DFT results

rev-vdW-DF2 run on CuMgO2 [P4mm, No. 99] (remark: doubtful) finished: electronic DOS in a window of about ±0.4 eV centered on the Fermi energy = 0.223 states/eV per atom
DFT (LDA) run on W3NbS3Se5 [Pm, No. 6] finished: electronic DOS in a window of about ±0.4 eV centered on the Fermi energy = 0.251 states/eV per atom
DFT (LDA) run on RuTa4S8 [P-3m1, No. 164] finished: electronic DOS in a window of about ±0.4 eV centered on the Fermi energy = 0.503 states/eV per atom
revPBE run on Ca3FeN3 [P63/m] finished: electronic DOS in a window of about ±0.4 eV centered on the Fermi energy = 0.285 states/eV per atom, highest spin magnetic moment among all atomic sites = 1.605 μB
DFT (LDA) run on Re3WSTe7 [Pm, No. 6] finished: electronic DOS in a window of about ±0.4 eV centered on the Fermi energy = 0.435 states/eV per atom
DFT-PBEsol run on HfTa3O8 [C2/m], on the lattice of HfTi3O8 finished: electronic DOS in a window of about ±0.4 eV centered on the Fermi energy = 0.476 states/eV per atom
DFT-PBE run on Ti3ReS8 [Pmm2] finished: electronic DOS in a window of about ±0.4 eV centered on the Fermi energy = 0.368 states/eV per atom
PBE+SOC run on Ca3SrSi8 [C222, No. 21], -1.2% [010] uniaxial strain finished: electronic DOS in a window of about ±0.4 eV centered on the Fermi energy = 0.282 states/eV per atom
revPBE run on MnP [Pnma], on the lattice of MnAs (remark: doubtful) finished: electronic DOS in a window of about ±0.4 eV centered on the Fermi energy = 0.555 states/eV per atom, electron spin polarization in an energy window around EF = 1.62 %, highest spin magnetic moment among all atomic sites = 3.537 μB; vs expt.: unstrained MnP (Pnma): ordered moment 1.3 μB (for Mn)
optB88-vdW run on Si6C4SnGe [P1, No. 1], (001) in-plane biaxial strain of +1% finished: electronic DOS in a window of about ±0.4 eV centered on the Fermi energy = 0.206 states/eV per atom
DFT-PBEsol run on Pt3Ir5Si4 [P3m1], on the lattice of Pt3Ni5Si4 finished: electronic DOS in a window of about ±0.4 eV centered on the Fermi energy = 0.395 states/eV per atom
SCAN run on HfSiC2 [P3m1, No. 156] finished: electronic DOS in a window of about ±0.4 eV centered on the Fermi energy = 0.336 states/eV per atom
DFT-r2SCAN run on Ti8Si5Ge3 [P2/m, No. 10], +2% [001] uniaxial strain finished: electronic DOS in a window of about ±0.4 eV centered on the Fermi energy = 0.506 states/eV per atom
optB88-vdW run on Mo2Pt2SeTe7 [Pm, No. 6] finished: electronic DOS in a window of about ±0.4 eV centered on the Fermi energy = 0.433 states/eV per atom
DFT-PBE run on Ti4Zr5HfSi6 [Amm2, No. 38], (001) in-plane biaxial strain of +3% finished: electronic DOS in a window of about ±0.4 eV centered on the Fermi energy = 0.666 states/eV per atom, strain energy = 24.42 meV/atom, average in-plane stress (tensile positive) = 7.496 GPa
DFT-PBEsol run on Mo6TlTe8 [R-3], on the lattice of Mo6TlSe8 finished: electronic DOS in a window of about ±0.4 eV centered on the Fermi energy = 0.423 states/eV per atom
DFT-r2SCAN run on Nb4TaHfN6 [Pm, No. 6], -2.4% [010] uniaxial strain finished: electronic DOS in a window of about ±0.4 eV centered on the Fermi energy = 0.273 states/eV per atom, strain energy = 10.85 meV/atom, applied uniaxial stress (σ > 0 for tension) = -13.33 GPa
SCAN run on Al2In4N3Sb3 [Cm, No. 8] (remark: doubtful) finished: electronic DOS in a window of about ±0.4 eV centered on the Fermi energy = 0.226 states/eV per atom
PBE+D3(BJ) run on PtSSe [P1, No. 1] finished: electronic DOS in a window of about ±0.4 eV centered on the Fermi energy = 0.190 states/eV per atom, configurational energy (C2/m ordering taken as zero) = -2.289 meV/atom
PBEsol+D3(BJ) run on Pb5Na [P-42_1m, No. 113] finished: electronic DOS in a window of about ±0.4 eV centered on the Fermi energy = 0.417 states/eV per atom
DFT-PBE run on VNbO4 [I4_1md, No. 109], -4.5% [001] uniaxial strain finished: electronic DOS in a window of about ±0.4 eV centered on the Fermi energy = 0.391 states/eV per atom, electron spin polarization in an energy window around EF = 50.23 %, highest spin magnetic moment among all atomic sites = 1.450 μB
DFT-PBEsol run on Co3MgO4 [P2/m, No. 10] finished: electronic DOS in a window of about ±0.4 eV centered on the Fermi energy = 0.722 states/eV per atom, highest spin magnetic moment among all atomic sites = 2.353 μB
DFT-PBEsol run on WGeSi [P4mm, No. 99] finished: electronic DOS in a window of about ±0.4 eV centered on the Fermi energy = 0.191 states/eV per atom
rVV10 run on Si6C5Ge [P3m1, No. 156] (remark: doubtful) finished: electronic DOS in a window of about ±0.4 eV centered on the Fermi energy = 0.150 states/eV per atom